MnRh2Sb (space group I4/mmm)
functional: PBEsol
resistivity at 300 K: 14 μΩ cm

VTi2Si6 (space group C222)
functional: r2SCAN
resistivity at 300 K: 14 μΩ cm

Al2AgPtLa (space group P4/nmm)
functional: r2SCAN
resistivity at 300 K: 35 μΩ cm

In4Sb3Se (space group I-42m)
functional: PBEsol with spin–orbit coupling
resistivity at 300 K: 53 μΩ cm

L11 CuPt (space group R-3m)
functional: r2SCAN
resistivity at 300 K: 3 μΩ cm

kotulskite (palladium monotelluride)
functional: PBEsol with spin–orbit coupling
resistivity at 300 K: 27 μΩ cm
expt.: resistivity 61.7 μΩ cm (NiAs-type hexagonal, single crystal, 300 K, four-probe resistivity)

gadolinium nickel borocarbide (GdNi2B2C) (space group I4/mmm)
functional: PBEsol
resistivity at 300 K: 23 μΩ cm

AuBaGe3 (space group I4mm)
functional: r2SCAN
resistivity at 300 K: 21 μΩ cm

L12 ZrIr3 (space group Pm-3m)
functional: r2SCAN
resistivity at 300 K: 9 μΩ cm

ZrAl3-type Pd3Mg
functional: r2SCAN
resistivity at 300 K: 18 μΩ cm

Rh3W (space group P63/mmc)
functional: r2SCAN
resistivity at 300 K: 22 μΩ cm

iridium(IV) oxide (IrO2) (space group P42/mnm)
functional: PBEsol with spin–orbit coupling
resistivity at 300 K: 12 μΩ cm
expt.: resistivity 30 μΩ cm (295 K)

titanium tin carbide MAX phase (space group P63/mmc)
functional: PBEsol with spin–orbit coupling
resistivity at 300 K: 14 μΩ cm

IrNb3 (space group Pm-3n)
functional: r2SCAN
resistivity at 300 K: 30 μΩ cm

NiCaGe (space group P4/nmm)
functional: r2SCAN
resistivity at 300 K: 35 μΩ cm

Sn3Pd2NiLa3 (space group P-62m)
functional: r2SCAN
resistivity at 300 K: 42 μΩ cm